Simulation summary

With HSEsol, we obtain for a (001) film of TaNb11 (about 15 Å thick, with Ti for the outermost Nb) a computed band gap of 0.00 eV. With HISS, we obtain for the (010) surface of Ni3AgSn3 (Cm) (6.1 Å film) a computed band gap of 0.00 eV. With r²SCAN, we obtain for the (101) face of Nb₃Si₂ (P4/mbm, No. 127) (7.7 Å film) a work function of 3.82 eV. Calculations on a neutral Fe-on-Sn antisite in ZrRuFeSn (F-43m) (32-atom cell, from the pure elements) with r2SCAN+rVV10 (remark: doubtful: the cells may be in different spin or electronic states, so their differences needn't come from the stated change) yield a defect formation energy of 0.89 eV. With PBEsol, we obtain for In₂Pd (I4/mcm, No. 140) (remark: doubtful) a density of states within about 0.2 eV of the Fermi level of 0.367 states/eV per atom. Calculations on La3YBi4 (Cmmm) with HSE06 (remark: doubtful: it includes the strain energy of another functional's geometry) yield an energy of formation of -1.26 eV per atom. With MS-B86bl, we obtain for Zr₂HfCN₂ (I4/mmm, No. 139) (remark: doubtful: it includes the strain energy of another functional's geometry) an energy of formation of -1.48 eV per atom. With vdW-DF, we obtain for the (0001) face of Al₄Co₂Ir (R3̄m, No. 166) (12.9 Å film) a surface energy of 1.70 J/m². With r²SCAN, we obtain for the (101) face of Ni₂Mn₃ (P4/mmm, No. 123) (10.8 Å film) a mean distance to the nearest neighbour of 2.505 Å, a distance between the film's outermost nuclei of 10.65 Å and a shortest distance between two atoms of 2.389 Å. With HISS, we obtain for a substitutional P impurity at the Te site (PTe) (site 1 of 3) in Sn₅Te₆ (C2/m, No. 12) (1 in 18) a density of states within about 0.4 eV of the Fermi level of 0.438 states/eV per atom. With HSE03, we obtain for the (10-10) surface of CaNi2 (P63/mmc) (13.0 Å film) a computed band gap of 0.00 eV. In the lab, bulk CaNi2 (Fd-3m) shows a band gap of 0 eV (a metal, no gap). With LDA, we obtain for NbLaSr₂N₄ (Pmn2₁, No. 31) a computed widest gap near the Fermi level of 1.735 eV and a computed gap between filled and empty levels of 1.735 eV.